Computed values

We ran GW (G₀W₀@r2SCAN) on Sr3AlO4F (space group I4/mcm, no. 140) and found that its calculated electronic band gap is 7.00 eV.

When Y2FeCu (space group Amm2) is calculated with r2SCAN meta-GGA, the modulus of rigidity is 28.9 GPa, the elastic modulus (E) is 75.6 GPa, the transverse contraction ratio is 0.31, the volumetric mass density is 5.65 g/cm^3, the K is 66.0 GPa and the universal anisotropy index A^U is 0.26.

We ran r2SCAN+U on Sr3LuCrO6 (space group R-3c) and found that its effective mass of electrons in the (001) plane is 2.9 m_e and its me* along c is 1.6 m_e.

We ran r2SCAN meta-GGA on IrPt2Cu (space group R-3m, no. 166) and found that its plasma energy ħω_p is 6.08 eV, its vF,rms is 4.68 ×10⁵ m/s, its resistivity–mean free path product (ρλ) is 7.11 ×10⁻¹⁶ Ω m², its smallest intraband plasma frequency is 4.18 eV, its largest intraband plasma frequency is 6.83 eV and its best-axis ρλ is 5.68 ×10⁻¹⁶ Ω m².

We ran r2SCAN shifted to the HSE06 gap on Bi4V2O11 (space group P21/c, no. 14) and found that its long-wavelength limit of the optical refractive index n∞ is 2.33, its electronic dielectric constant is 5.44, its n(589 nm) is 2.44, its long-wavelength birefringence is 0.030, its birefringence Δn at 589 nm is 0.039 and its Abbe no. is 17. Experimentally, Bi2VO5.5 (alloy) has a refractive index of 2.4 (film, at 532 nm).

We ran r2SCAN meta-GGA on Cs2Zn3PuF12 (space group R-3m, no. 166) and found that its saturation magnetization is 0.16 T.

We ran r2SCAN meta-GGA on ordered Sr0.25Ca0.75Ag (space group Pmm2, no. 25) and found that its width of the photon-energy range with hyperbolic dispersion is 0.00 eV and its mean interband ε″ (800–2500 nm) is 27.

When C2H7I3N2O2 (space group P21/c, no. 14) is calculated with r2SCAN+rVV10, the calculated direct gap Eg^dir is 1.65 eV and the calculated fundamental gap including spin–orbit effects is 1.42 eV.

We ran r2SCAN meta-GGA on Sc4AuGeC (space group Cmcm, no. 63) and found that its Im ε_inter at ħω = 0.5 eV is 18, its Im ε_inter at ħω = 0.75 eV is 17, its Im ε_inter at ħω = 1 eV is 20, its Im ε_inter at ħω = 1.25 eV is 21, its Im ε_inter at ħω = 1.5 eV is 16 and its Im ε_inter at ħω = 2 eV is 18.

We ran r2SCAN+rVV10 on C12H7Br3O (space group P-1, no. 2) and found that its atomic volume is 12.9 Å3/atom. When it is measured, the volume is 13.87 Å³/atom (293 K, diffraction).

When Na2CaPbF6 (space group R3, no. 146) is calculated with r2SCAN meta-GGA, the enthalpy of formation is -3.17 eV/atom.

We ran r2SCAN meta-GGA on Zr2Cr4Al3C3 (space group C2/c) and found that its electronic DOS at the Fermi energy is 0.43 per eV per atom.

When the 119Sn Mössbauer parameters of Ba2Pt2Sn (space group Immm, no. 71) is calculated with r2SCAN meta-GGA, the Sn isomer shift relative to CaSnO3 or SnO2 is 1.80 mm/s, the Sn Mössbauer ΔEQ is 0.57 mm/s, the Vzz(Sn) is -6.82 ×10²¹ V/m² and the tin electric field gradient (EFG) asymmetry parameter is 0.04.

When TmBi2O4Br (space group P4/mmm, no. 123) is calculated with r2SCAN meta-GGA, the K/G is 1.76, the longitudinal wave speed cL is 3.91 km/s, the transverse sound velocity is 2.22 km/s, the Debye sound velocity vD is 2.47 km/s, the Debye temperature is 286 K and the minimum lattice thermal conductivity is 0.70 W/(m·K).

We ran r2SCAN meta-GGA on SrPt2Si2 (space group P4/nmm, no. 129) and found that its reflectivity (450 nm) is 44 %, its reflectivity (550 nm) is 63 %, its reflectivity (633 nm) is 63 % and its reflectivity (650 nm) is 64 %.

We ran r2SCAN+U on K4U3PuO12 (space group C2/m, no. 12) and found that its enthalpy of formation is -3.09 eV/atom.

When V4MnGa (space group P4/mmm) is calculated with r2SCAN meta-GGA, the Re(ε) at 633 nm is 9.2 and the ε″(633 nm) is 26.

We ran r2SCAN + SOC on C9H6N2S (space group P-1, no. 2) and found that its energy separation of the spin-split valence bands is 0.00 meV, its valence-band spin-splitting coefficient α is 0.00 eV Å, its conduction band spin-splitting energy is 0.00 meV and its spin-splitting coefficient α for conduction electrons is 0.00 eV Å.

We ran r2SCAN meta-GGA on RhZn2In (space group I-4m2) and found that its volume-normalized absorption cross section of a small nanosphere in water (400–700 nm) is 12 μm²/μm³ and its volume-normalized absorption cross section of a small nanosphere in water (700–1350 nm) is 6.2 μm²/μm³.

When Ba7Ga4As9 (space group Pmmn, no. 59) is calculated with r2SCAN+rVV10, the modulus of rigidity is 22.2 GPa, the elastic modulus (E) is 56.9 GPa, the transverse contraction ratio is 0.28, the volumetric mass density is 5.42 g/cm^3, the K is 42.5 GPa and the universal anisotropy index A^U is 0.63. In experiments on it, the density is 5.4 g/cm³ (orthorhombic, single crystal, calculated from X-ray cell).

When RhGeTe3 (space group R-3, no. 148) is calculated with r2SCAN+rVV10, the effective mass of electrons in the (001) plane is 0.25 m_e and the me* along c is 0.56 m_e.

When BaCaCuSb2 (space group Cmc21, no. 36) is calculated with r2SCAN+rVV10, the calculated electronic band gap is 0.00 eV.

When Ba6Ag2S (space group P21/c, no. 14) is calculated with r2SCAN meta-GGA, the atomic volume is 45.9 Å3/atom.

When Rb3UI2Br6 (space group C2/m, no. 12) is calculated with HSE06 hybrid DFT, the maximum absolute site-projected moment within U spheres is 1.20 μB.

When Ba2TbO3Cl (space group P4/nmm, no. 129) is calculated with r2SCAN meta-GGA, the energy separation between the two highest valence bands is 0.00 eV.

We ran r2SCAN+rVV10 on C10H9NO6Zn (space group P-1, no. 2) and found that its magnitude of CQ(Zn) is 10.3 MHz and its frequency of the uppermost Zn NQR line is 2.76 MHz.

We ran r2SCAN meta-GGA on LaYNiCu (space group Amm2, no. 38) and found that its mean Bader basin volume V_Bader of La is 24.4 Å³, its mean Bader basin volume V_Bader of Y is 18.1 Å³, its mean Bader basin volume V_Bader of Ni is 23.4 Å³ and its mean Bader basin volume V_Bader of Cu is 23.5 Å³.

We ran r2SCAN+rVV10 on C6H7NO2S (space group Pc, no. 7) and found that its atomic volume is 9.6 Å3/atom. As measured, it has a volume of 10.37 Å³/atom (295 K, diffraction).

When C4H6N4O (space group P21/c, no. 14) is calculated with r2SCAN+rVV10, the average Bader charge of C is 1.02 e, the average Bader charge of H is 0.42 e, the average Bader charge of O is -1.27 e and the average Bader charge of N is -1.33 e.

When RbGdZnTe3 (space group Cmcm) is calculated with r2SCAN+rVV10, the single-crystal elastic constant C11 is 58.2 GPa, the single-crystal elastic constant C12 is 14.2 GPa, the single-crystal elastic constant C13 is 9.2 GPa, the single-crystal elastic constant C22 is 27.3 GPa, the single-crystal elastic constant C23 is 9.9 GPa and the single-crystal elastic constant C33 is 66.8 GPa.

We ran r2SCAN meta-GGA on Mg5Pt6Zn (space group Cmmm) and found that its unscreened plasma energy of the conduction electrons is 6.92 eV, its smallest eigenvalue of the unscreened plasma frequency tensor is 6.36 eV, its lowest-energy plasmon is 16.69 eV, its plasmonic quality factor −ε1/ε2 at 633 nm is 0.55, its fraction of incident sunlight absorbed by an opaque specimen is 32 % and its T_vis of a 10 nm film is 28 %.

When CsS2O4 (space group P21/c) is calculated with r2SCAN shifted to the HSE06 gap, the long-wavelength limit of the optical refractive index n∞ is 1.66, the electronic dielectric constant is 2.75, the n(589 nm) is 1.68, the long-wavelength birefringence is 0.078, the birefringence Δn at 589 nm is 0.091 and the Abbe no. is 34.